With rSCAN, we obtain for fluorite-type LuH2 (space group Fm-3m) a DOS within ~0.2 eV of EF of 0.179 states/eV per atom and an average Fermi velocity of 7.737 10⁵ m/s. Calculations on cubic zirconium mononitride (under 4 GPa) with r²SCAN yield a DOS within ~0.2 eV of EF of 0.318 states/eV per atom, an average Fermi velocity of 10.61 10⁵ m/s, a Drude plasma energy ħω_p averaged over directions of 9.013 eV and an orientation-averaged ρλ product of 6.609 10⁻¹⁶ Ω m². Experiment gives ZrN (Fm-3m) a plasma energy of 7.66 eV (film, 295 K, Drude-Lorentz fit to published optical spectra). With r²SCAN, we obtain for rocksalt scandium arsenide a DOS within ~0.2 eV of EF of 0.108 states/eV per atom, a Voigt–Reuss–Hill shear modulus of 61.26 GPa, a VRH-averaged elastic modulus E of 150.4 GPa, an elastic stiffness constant C11 of 204.8 GPa, an elastic stiffness constant C12 of 35.49 GPa and an elastic stiffness constant C44 of 49.21 GPa. With GGA-PBEsol, we obtain for CHfMo (space group No. 160) a DOS within ~0.2 eV of EF of 0.639 states/eV per atom, an average Fermi velocity of 3.300 10⁵ m/s, an elastic stiffness constant C11 of 336.4 GPa, an elastic stiffness constant C12 of 114.4 GPa, an elastic stiffness constant C13 of 157.4 GPa and an elastic stiffness constant C33 of 322.9 GPa. Calculations on β′-AgCd (uniaxial [111] strain of -1.2%) with MS2 yield a DOS within ~0.2 eV of EF of 0.250 states/eV per atom and an average Fermi velocity of 15.36 10⁵ m/s. Calculations on NaTl-type LiCd (space group Fd-3m) with GGA-PBE yield a DOS within ~0.2 eV of EF of 0.333 states/eV per atom and an average Fermi velocity of 10.26 10⁵ m/s. With r²SCAN, we obtain for C2HfNb (space group No. 123) a DOS within ~0.2 eV of EF of 0.281 states/eV per atom and an average Fermi velocity of 7.530 10⁵ m/s. Calculations on gold (Au) with GGA-PBE yield a DOS within ~0.2 eV of EF of 0.294 states/eV per atom, an average Fermi velocity of 13.12 10⁵ m/s, a Voigt–Reuss–Hill shear modulus of 20.73 GPa, a VRH-averaged elastic modulus E of 59.37 GPa, an elastic stiffness constant C11 of 162.1 GPa and an elastic stiffness constant C12 of 138.5 GPa. In experiments on it, the shear modulus is 27.6 GPa (polycrystal, wire, torsional vibration), the Young's modulus is 82.7 GPa (298 K), the C11 is 186 GPa (single crystal, 298 K, adiabatic) and the C12 is 163.1 GPa (single crystal, 300 K, adiabatic).